Simulation summary

| crystal | symmetry | case | method | result | measured |
|---|---|---|---|---|---|
| Mg<sub>2</sub>SiO<sub>4</sub> | P-3m1, #164 | iridium atom occupying a magnesium lattice site (Ir<sub>Mg</sub>) (site 1 of 2), 1 in every 12 substituted | r²SCAN | lattice constant a 5.965 angstrom; unit-cell edge length c 4.767 angstrom; average nearest-neighbor distance at the 6-coordinate dopant site 2.261 angstrom; atomic volume change ΔΩ/Ω<sub>0</sub> 1.202 % | - |
| BaCu3O4 | Cmmm | As substituting for Cu (site 2 of 2), 1 in 12 | r²SCAN | lattice constant a 5.498 angstrom; b lattice parameter 11.02 angstrom; unit-cell edge length c 3.964 angstrom; average nearest-neighbor distance at the 4-coordinate dopant site 1.921 angstrom; atomic volume change ΔΩ/Ω<sub>0</sub> 0.490 % | - |
| RbKAuP | Amm2, #38 | - | r²SCAN | lattice constant a 6.322 angstrom; b lattice parameter 10.05 angstrom; unit-cell edge length c 7.497 angstrom | - |
| Mg<sub>15</sub>Mn | P-6m2, #187 | zinc atom occupying a magnesium lattice site (Zn<sub>Mg</sub>) (site 2 of 5), 1 in every 30 substituted | r²SCAN | lattice constant a 6.309 angstrom; unit-cell edge length c 10.05 angstrom; average nearest-neighbor distance at the 12-coordinate dopant site 3.088 angstrom; atomic volume change ΔΩ/Ω<sub>0</sub> -1.595 % | - |
| Hg6SSe2Te3 | P1 | - | PBEsol | lattice constant a 4.451 angstrom; b lattice parameter 8.900 angstrom; unit-cell edge length c 9.876 angstrom | - |
| In<sub>5</sub>Se<sub>6</sub> | C2/m, #12 | chlorine atom occupying a selenium lattice site (Cl<sub>Se</sub>) (site 2 of 2), 16.7% Cl-doped | r²SCAN | lattice constant a 6.897 angstrom; b lattice parameter 11.99 angstrom; unit-cell edge length c 7.903 angstrom; average nearest-neighbor distance at the 5-coordinate dopant site 3.036 angstrom; atomic volume change ΔΩ/Ω<sub>0</sub> 10.49 % | - |
| BSe | Fmm2, #42 | - | HSE06+D3 | lattice constant a 3.219 angstrom; b lattice parameter 14.79 angstrom; unit-cell edge length c 5.571 angstrom; density 4.498 g cm⁻³; mean NN distance 1.893 angstrom; average interlayer distance d 7.393 angstrom | - |
| WC-type MoC | - | - | r²SCAN | lattice constant a 2.911 angstrom; unit-cell edge length c 2.817 angstrom | a = 2.898, c = 2.809 Å (γ, x-ray diffraction) |
| Mn<sub>4</sub>Co<sub>3</sub> | R-3, #148 | magnesium atom occupying a manganese lattice site (Mg<sub>Mn</sub>) (next to 6 Co and 2 Mn), 1 in every 16 substituted | r²SCAN | lattice constant a 10.80 angstrom; unit-cell edge length c 4.990 angstrom; average nearest-neighbor distance at the 8-coordinate dopant site 2.537 angstrom; atomic volume change ΔΩ/Ω<sub>0</sub> 0.391 % | - |
| TaNiCu | P-6m2, #187 | - | r²SCAN | lattice constant a 4.162 angstrom; unit-cell edge length c 2.632 angstrom; density 12.75 g cm⁻³; mean NN distance 2.479 angstrom; closest atom–atom distance 2.403 angstrom | - |
| In5Ga3Sb8 | P1 | Ge substituting for Ga (site 3 of 3), 1 in 6 | r²SCAN | lattice constant a 4.549 angstrom; b lattice parameter 7.850 angstrom; unit-cell edge length c 15.71 angstrom; average nearest-neighbor distance at the 4-coordinate dopant site 2.744 angstrom; atomic volume change ΔΩ/Ω<sub>0</sub> 0.733 % | - |
| Mg<sub>4</sub>YCu | Cmmm, #65 | calcium atom occupying a magnesium lattice site (Ca<sub>Mg</sub>) (site 6 of 6), 1 in every 32 substituted | r²SCAN | lattice constant a 13.54 angstrom; b lattice parameter 20.26 angstrom; unit-cell edge length c 3.911 angstrom; average nearest-neighbor distance at the 12-coordinate dopant site 3.325 angstrom; atomic volume change ΔΩ/Ω<sub>0</sub> 1.516 % | - |
| Hf<sub>4</sub>Pt<sub>3</sub>Au | Pm, #6 | nickel atom occupying a gold lattice site (Ni<sub>Au</sub>), 1 in every 4 substituted | r²SCAN | lattice constant a 5.436 angstrom; b lattice parameter 4.353 angstrom; unit-cell edge length c 6.332 angstrom; average nearest-neighbor distance at the 11-coordinate dopant site 2.858 angstrom; atomic volume change ΔΩ/Ω<sub>0</sub> -1.200 % | - |
| Cd7Se3Te4 | R3m | As substituting for Se (site 1 of 3), 1 in 9 | r²SCAN | lattice constant a 4.500 angstrom; unit-cell edge length c 77.42 angstrom; average nearest-neighbor distance at the 4-coordinate dopant site 2.604 angstrom; atomic volume change ΔΩ/Ω<sub>0</sub> -0.265 % | - |
| ordered Ta<sub>5</sub>Ge<sub>2.5</sub>Si<sub>0.5</sub> | I422, #97 | gallium atom occupying a germanium lattice site (Ga<sub>Ge</sub>) (9-fold site), 5% Ga-doped | r²SCAN | lattice constant a 6.606 angstrom; unit-cell edge length c 12.03 angstrom; average nearest-neighbor distance at the 9-coordinate dopant site 2.642 angstrom; atomic volume change ΔΩ/Ω<sub>0</sub> -0.003 % | - |
| Sn<sub>2</sub>Sb<sub>2</sub>Te<sub>5</sub> | P-3m1, #164 | bismuth atom occupying an antimony lattice site (Bi<sub>Sb</sub>), 1 in every 8 substituted | r²SCAN+rVV10 | lattice constant a 4.377 angstrom; unit-cell edge length c 17.70 angstrom; average nearest-neighbor distance at the 6-coordinate dopant site 3.158 angstrom; atomic volume change ΔΩ/Ω<sub>0</sub> 0.549 % | - |
| Y<sub>4</sub>SiSe<sub>3</sub> | I4/mmm, #139 | - | r²SCAN | lattice constant a 5.778 angstrom; unit-cell edge length c 11.64 angstrom | - |
| ordered SnS<sub>0.2</sub>Se<sub>0.8</sub> | I4/mmm, #139 | - | r²SCAN | lattice constant a 4.225 angstrom; unit-cell edge length c 29.87 angstrom; density 5.863 g cm⁻³; mean NN distance 2.955 angstrom; closest atom–atom distance 2.900 angstrom | - |
| Pt3Al | P4/mbm | - | PBEsol | lattice constant a 5.446 angstrom; unit-cell edge length c 7.855 angstrom | a = 5.465, c = 7.804 Å (GaPt3 type, powder XRD with LaB6 standard) |
| W<sub>2</sub>MoSiC<sub>4</sub> | P3m1, #156 | germanium atom occupying a carbon lattice site (Ge<sub>C</sub>) (next to 3 Mo and 1 W), 1 in every 16 substituted | r²SCAN | lattice constant a 3.148 angstrom; unit-cell edge length c 11.64 angstrom; average nearest-neighbor distance at the 4-coordinate dopant site 2.522 angstrom; atomic volume change ΔΩ/Ω<sub>0</sub> 3.009 % | - |
| AgIn<sub>4</sub>AlTe<sub>8</sub> | P-42m, #111 | iodine atom occupying a tellurium lattice site (I<sub>Te</sub>) (next to 1 Al and 2 In), 12.5% I-doped | r²SCAN | lattice constant a 6.368 angstrom; unit-cell edge length c 12.57 angstrom; average nearest-neighbor distance at the 3-coordinate dopant site 3.016 angstrom; atomic volume change ΔΩ/Ω<sub>0</sub> 2.919 % | - |
| 2H-MoS<sub>2</sub> | - | platinum atom occupying a molybdenum lattice site (Pt<sub>Mo</sub>), 1 in every 8 substituted | r²SCAN+rVV10 | lattice constant a 3.211 angstrom; unit-cell edge length c 12.41 angstrom; average nearest-neighbor distance at the 6-coordinate dopant site 2.435 angstrom; atomic volume change ΔΩ/Ω<sub>0</sub> 1.830 % | - |
| MgO | - | nickel atom occupying a magnesium lattice site (Ni<sub>Mg</sub>), 1 in every 27 substituted | r²SCAN | lattice constant a 4.203 angstrom; average nearest-neighbor distance at the 6-coordinate dopant site 2.111 angstrom; atomic volume change ΔΩ/Ω<sub>0</sub> -0.135 % | - |
| ZrNAt | Pmmn | - | HSE06+D3 | lattice constant a 3.772 angstrom; b lattice parameter 4.096 angstrom; unit-cell edge length c 9.917 angstrom; density 6.833 g cm⁻³; mean NN distance 2.442 angstrom; avg. distance from At to its 2 NNs 3.045 angstrom | - |
| BiTe | P-3m1 | - | r²SCAN+D3(BJ) | lattice constant a 4.429 angstrom; unit-cell edge length c 24.50 angstrom | a = 6.47 Å (298 K) |
| BaNb<sub>4</sub>O<sub>6</sub> | P4/mmm, #123 | lead atom occupying a niobium lattice site (Pb<sub>Nb</sub>) (5-fold site), 12.5% Pb-doped | r²SCAN | lattice constant a 4.281 angstrom; unit-cell edge length c 8.242 angstrom; average nearest-neighbor distance at the 5-coordinate dopant site 2.277 angstrom; atomic volume change ΔΩ/Ω<sub>0</sub> 4.630 % | - |
| Y<sub>2</sub>PtNi<sub>3</sub>Si<sub>4</sub> | P-4m2, #115 | - | r²SCAN | lattice constant a 3.969 angstrom; unit-cell edge length c 9.633 angstrom | - |
| TaTe4 | C2/c | Cd substituting for Ta, 1 in 6 | PBEsol | lattice constant a 9.202 angstrom; b lattice parameter 9.198 angstrom; unit-cell edge length c 6.980 angstrom; average nearest-neighbor distance at the 8-coordinate dopant site 3.013 angstrom; atomic volume change ΔΩ/Ω<sub>0</sub> 2.710 % | - |
| half-Heusler TaCoSn | F-43m, #216 | - | r²SCAN | lattice constant a 5.922 angstrom | a = 5.94 Å |
| La<sub>4</sub>Si<sub>2</sub>Sb | I-42d, #122 | nickel atom occupying a silicon lattice site (Ni<sub>Si</sub>), 1 in every 8 substituted | r²SCAN | lattice constant a 9.524 angstrom; unit-cell edge length c 9.337 angstrom; average nearest-neighbor distance at the 8-coordinate dopant site 3.204 angstrom; atomic volume change ΔΩ/Ω<sub>0</sub> -0.427 % | - |
| MgTl<sub>2</sub>CoF<sub>6</sub> | Fm-3m, #225 | - | PBEsol | lattice constant a 8.177 angstrom | - |
| NbIr<sub>2</sub>Rh | P4/mmm, #123 | zirconium atom occupying a niobium lattice site (Zr<sub>Nb</sub>), 1 in every 8 substituted | r²SCAN | lattice constant a 3.901 angstrom; unit-cell edge length c 3.884 angstrom; average nearest-neighbor distance at the 12-coordinate dopant site 2.788 angstrom; atomic volume change ΔΩ/Ω<sub>0</sub> 0.543 % | - |